Calculated properties

Task: estimate the r2SCAN result for Be2Mo (No. 139).
Answer: shear modulus 74 GPa and Young's modulus 196 GPa

Q: What does r2SCAN give for HgAuMn (No. 38)?
A: The energy of formation is -0.14 eV per atom.

Task: estimate the r²SCAN+rVV10 result for AgLiKSbS4 (No. 82).
Answer: energy of formation -0.75 eV per atom

Q: What does HSE06 give for ordered Ga0.5Al1.5O3 (No. 33)?
A: The computed least direct gap is 5.93 eV, the computed band gap with spin-orbit coupling is 5.93 eV, the density is 4.46 g/cm³ and the energy above competing phases is 20 meV/atom.
Experiment gives Ga0.5Al1.5O3 (alloy, R-3c) a band gap of 7.88 eV (film, XPS energy-loss onset).

Task: estimate the PBEsol result for NiCoSi2 (No. 4).
Answer: bulk modulus 226 GPa

Q: What does r²SCAN+rVV10 give for Zn10Nb4Sr3 (No. 187)?
A: The density is 5.89 g/cm³, the energy above competing phases is 109 meV/atom, the cohesive energy is 3.04 eV/atom and the states at Fermi level is 0.42 per eV per atom.

Task: estimate the r2SCAN result for GaCo2Ge (No. 31).
Answer: volume 13.2 Å³ per atom

Task: estimate the HSE06, as a correction to r²SCAN+rVV10 result for the Al2CuLiSe4(010) surface (No. 7).
Answer: ionisation energy by HSE06 6.39 eV and electron affinity by HSE06 3.29 eV

Q: What does G0W0 with spin-orbit coupling give for Au2TeCl6 (C2/m)?
A: The computed band gap is 3.17 eV.

Task: estimate the r²SCAN+rVV10 result for NiMgO3 (No. 163).
Answer: density 4.71 g/cm³, energy above competing phases 41 meV/atom and cohesive energy 4.81 eV/atom

Q: What does HSE06 give for PbMgBaAs2 (No. 166)?
A: The band gap of a free layer in HSE06 is 0.99 eV.

Q: What does r2SCAN give for Ir4Pt3PdNi8O32 (No. 25)?
A: The bulk modulus is 213 GPa.

Task: estimate the r2SCAN result for Cu27Se16 (No. 25).
Answer: shear modulus 21 GPa and Young's modulus 59 GPa

Q: What does r2SCAN give for the CoFeTi(211) surface (No. 74)?
A: The surface energy is 2.53 J/m².

Q: What does r2SCAN give for La2O4 (No. 12)?
A: The energy of formation is -3.14 eV per atom.

Task: estimate the r²SCAN+rVV10 result for Y4Ga2O9 (P21/c).
Answer: net moment 0.00 μB per atom

Task: estimate the r²SCAN+rVV10 result for AlCaNaTeO6 (No. 4).
Answer: volume 10.6 Å³ per atom

Task: estimate the BEEF-vdW result for ZrNbC2 (P63/mmc) (compare: structure).
Answer: formation energy in BEEF-vdW -0.653 eV per atom, spread of the formation energy over BEEF-vdW's ensemble 0.190 eV per atom, spread of the energy above the lower structure in its try's report 7 meV per atom and share of the ensemble in which it lies below the lower structure in its try's report 0.00 %

Task: estimate the GW (G0W0 from r²SCAN) result for Sr4KP2I3 (No. 166) (start: r²SCAN).
Answer: computed band gap 3.05 eV

Q: What does RPA, on RPBE's structures give for the NiB(010) surface (No. 63) (sites: 2)?
A: The adsorption energy of H in the RPA is 0.03 eV, the adsorption energy of CO in the RPA is -0.70 eV and the adsorption energy of H less that of CO in the RPA is 0.73 eV.

Q: What does r2SCAN give for Zr5Ge3 (I4/mcm)?
A: The volume is 19.6 Å³ per atom.

Task: estimate the r2SCAN result for Ta31Sb4Se5 (No. 75).
Answer: energy of formation -0.20 eV per atom

Task: estimate the r²SCAN+rVV10 result for SnHgSe (No. 67) (remark: with most of the surface rearranged).
Answer: elongation of the equilibrium shape 1, flatness of the equilibrium shape 1.07, share of the equilibrium shape on its main form of face 24 %, mean surface energy of the equilibrium shape 0.39 J/m², formation energy of a 5 nm particle -0.196 eV per atom and sphericity of the equilibrium shape 0.96

Task: estimate the r2SCAN result for Mg2Ca2As2Se (No. 166).
Answer: density 3.51 g/cm³, energy above competing phases 5 meV/atom and cohesive energy 3.74 eV/atom